DFT results

We ran DFT-PBE on ordered Ge₀.₅Sn₂.₅N₄ in #6 (remark: without LO-TO splitting) and found that its highest-frequency Γ mode without LO–TO splitting is 779 cm-1. When SnSe2 (1T layered hexagonal (trigonal), P-3m1) is measured, the band gap is 1.0 eV (optical absorption). We ran PBE0@PBE on tin diselenide in #122 and found that its computed band-gap energy is 2.75 eV. We ran DFT-PBE on NbReS₂Se₂ in #160 and found that its mean density of states in a window of roughly ±0.2 eV centred on EF is 0.574 states/eV per atom. When Sc2TaNbN4 in P-6m2 is calculated with TPSS, the computed band-gap energy is 0.00 eV. When FeCO3 (R-3c) is measured, the volume is 9.75 Å³/atom (diffraction). We ran DFT-PBEsol on calcite-type iron carbonate and found that its volume is 9.4 Å^3/atom. When half-Heusler ScNiSb is calculated with DFT-PBE, the incompressibility is 104 GPa. When Pd₂SbHg in #225 is calculated with DFT (LDA), the min. optical phonon freq. at Γ (imag. as negative) is 101.5 cm-1. When lithium scandium sulfide (LiScS₂) in #187 is calculated with DFT-PBEsol (remark: doubtful), the volume is 20.5 Å^3/atom. When ordered In₀.₅Ga₀.₅S₀.₅Se₀.₅ in #156 (+3% biaxial strain parallel to (0001), zero out-of-plane strain) is calculated with HSE06@PBE, the computed direct gap Eg,dir is 0.890 eV. When SrCu2SnSe4 in Ama2 is calculated with DFT-PBE, the unit cell dimension a is 11.12 Å, the b is 10.93 Å, the c-axis lattice parameter is 6.791 Å, the ρ_calc is 5.226 g cm⁻³ and the nearest-neighbor distance averaged over all atoms is 2.574 Å. When TaNiSi in F-43m is calculated with DFT-PBEsol, the incompressibility is 203 GPa. We ran DFT-PBEsol on Co₃Ag intermetallic in #47 (+3% biaxial strain parallel to (001), zero out-of-plane strain) and found that its nearest-neighbor distance averaged over all atoms is 2.428 Å, its shortest Ag–neighbor distance in the first coordination shell is 2.675 Å and its distance from silver to the furthest atom in its first coordination sphere is 2.714 Å. We ran GFN1-xTB (tight binding) on NbSi4C3Ge2 in P3m1 (at 6 GPa) and found that its computed band-gap energy is 0.00 eV. We ran RPBE+D3 on MgLiBi intermetallic in #129 and found that its volume is 23.0 Å^3/atom. We ran DFT (LDA) on bismuth oxyselenide in #139 and found that its C33 is 133.9 GPa and its C44 is 23.10 GPa. When B2 ScCu in Pm-3m is calculated with PET-OMat-S (machine-learned potential), the incompressibility is 86 GPa. When a nanosheet of ordered In₀.₇₅Ga₀.₂₅Te₀.₅Se₀.₅ (+1% in-plane uniaxial strain perpendicular to the shortest lattice vector) is calculated with PBE+D3 (remark: doubtful), the IP is 5.57 eV. We ran SCAN on a sheet of Sb2S3 (-1% biaxial strain in its plane) and found that its IP is 5.96 eV. When scandium indium gallium oxide (ScInGa₂O₆) in #146 is calculated with SevenNet-0+D3(BJ) (machine-learned potential), the Voigt–Reuss–Hill shear modulus is 68.16 GPa, the VRH Young's modulus is 182.2 GPa, the C11 is 302.0 GPa, the C12 is 158.2 GPa, the C13 is 126.5 GPa and the C33 is 258.5 GPa. We ran PBE0 on TiGe₂O₆ in #5 (+2.25% biaxial strain parallel to (001), zero out-of-plane strain) and found that its computed direct gap Eg,dir is 6.797 eV. We ran MACE-MPA-0 (machine-learned potential) on MoNb₂CN₂ in #187 and found that its formation energy per atom is -0.55 eV per atom. When 2H-chromium diselenide ((0001) plane strained biaxially by +1%) is calculated with r2SCAN+rVV10, the min. optical phonon freq. at Γ (imag. as negative) is 24.80 cm-1. When SbB₇N₈ in #187 is calculated with vdW-DF2, the mean density of states in a window of roughly ±0.4 eV centred on EF is 0.105 states/eV per atom. Experimentally, ZnS (P63mc) has a volume of 19.71 Å³/atom (8-layer polytype, diffraction). We ran DFT-PBEsol on 8H-ZnS in P63mc and found that its volume is 19.2 Å^3/atom. We ran PBEsol+D3(BJ) on ordered Ga₀.₅Al₀.₅Bi in #156 (+3% biaxial strain parallel to (0001), zero out-of-plane strain) (remark: doubtful) and found that its mean density of states in a window of roughly ±0.2 eV centred on EF is 0.054 states/eV per atom. When GeSi₆ in #160 (+2% biaxial strain parallel to (0001), zero out-of-plane strain) is calculated with TPSS, the electron band mass is 0.28 m_0. When zinc-blende Si₀.₅Sn₀.₅ is calculated with DFT-r2SCAN, the computed direct gap Eg,dir is 1.020 eV. When Ga₂InBAs₄ in #6 is calculated with GFN1-xTB (tight binding), the min. optical phonon freq. at Γ (imag. as negative) is -71.48 cm-1. When ordered Ta₀.₅Nb₀.₅WSi₄ in #35 (Cmm2 ordered phase, 25% dissimilar pairs) is calculated with PET-OMAD-S (machine-learned potential), the volume is 13.9 Å^3/atom. When TiPt₃SSe₇ in #6 ([010] axis strained uniaxially by +2.4%) is calculated with r2SCAN+D3(BJ), the volume is 21.5 Å^3/atom. When yttrium aluminum oxide (Y₃AlO₆) in #146 is calculated with DFT-r2SCAN, the electron band mass is 0.62 m_0. When HfTi3Si3Ge in Pm is calculated with DFT-r2SCAN, the mean density of states in a window of roughly ±0.2 eV centred on EF is 0.274 states/eV per atom.